Simulation summary

| Crystal | Space group | Case | Theory | Result | measured |
|---|---|---|---|---|---|
| Fe3PtCo2 | P4/mmm, #123 | - | LDA (VWN) | average DOS within approximately ±0.2 eV of the Fermi level 0.791 states/eV per atom; spin polarisation in the vicinity of the Fermi level -55.68 %; maximum atom-resolved spin moment 2.794 μ_B | - |
| SnSSe | Cm, #8 | (001)-plane biaxial strain: +1.6% | PET-OMat-S+D3(BJ) (machine-learned potential) | average volume per atom 24.2 Å³ per atom | - |
| BaSrMgTeO6 | F-43m, #216 | - | r²SCAN | average electron effective mass 0.38 m_0 | - |
| CsCl-type MgRh | - | - | MACE-MPA-0 (machine-learned potential) | speed of sound (longitudinal, polycrystalline) 5.165 km/s; transverse acoustic velocity v_T in polycrystalline form 2.888 km/s; θ_D from elastic constants 384.8 K | - |
| Pt3PdGe4 | Pm | - | r²SCAN | cell length a 5.762 Å; b-axis length 3.686 Å; cell length c 6.167 Å; mass per unit volume 12.45 g/cm³; nearest-neighbor distance averaged over all atoms 2.487 Å; conventional unit cell angle β 90.09 ° | - |
| layered perovskite distrontium ruthenate | I4/mmm, #139 | - | r²SCAN | calculated VBM–CBM gap 0.00 eV | - |
| Cu4OS | P-43m, #215 | +2% [111] uniaxial strain | PBE | strain energy 0.259 meV atom⁻¹ | - |
| PbHfO3 | Pm-3m | on the lattice of PbTiO3 | PBEsol | nearest-neighbor distance averaged over all atoms 2.123 Å; average Hf-site bond length (6 nearest neighbors) 1.961 Å | - |
| CaCu5-type LaCo5 | - | pressure: 12 GPa | PBE | average DOS within approximately ±0.2 eV of the Fermi level 1.507 states/eV per atom; spin polarisation in the vicinity of the Fermi level -79.03 %; maximum atom-resolved spin moment 1.474 μ_B | LaCo5 (P6/mmm) at ambient pressure: ordered moment = 1.6 μB (for Co, 293 K, time-of-flight neutron powder diffraction) |
| TaSi3C4 | P3m1 | +1.6% uniaxial strain along [0001], other dimensions held | GFN1-xTB (tight binding) | average DOS within approximately ±0.2 eV of the Fermi level 0.463 states/eV per atom; strain energy 3.392 meV atom⁻¹; stress along the uniaxial loading direction (positive for tension) 5.538 GPa | - |
| AsSbSe2Te | - | 2D slab | optB86b-vdW | calculated minimum direct band gap 0.920 eV | - |
| CdZn2S2Se | Imm2, #44 | - | HSE06@PBE | calculated minimum direct band gap 2.250 eV | - |
| barium hydride | Fm-3m, #225 | - | WC | calculated VBM–CBM gap 1.19 eV | - |
| Zr2TaNbN4 | Pmm2 | +2% biaxial strain in the (001) plane, other dimensions held | r²SCAN | average DOS within approximately ±0.2 eV of the Fermi level 0.323 states/eV per atom; strain energy 19.23 meV atom⁻¹; ⟨σ_∥⟩ (tension positive) 13.30 GPa | - |
| Al3P2As | P3m1, #156 | - | r²SCAN+D3(BJ) | average electron effective mass 0.32 m_0 | - |
| Ga3AlSbPAs2 | Pm, #6 | (001)-plane biaxial strain: +1.5% | PBEsol | cell length a 5.793 Å; b-axis length 4.110 Å; cell length c 8.040 Å; mass per unit volume 4.674 g/cm³; nearest-neighbor distance averaged over all atoms 2.450 Å; shortest Al–neighbor distance in the first coordination shell 2.404 Å | - |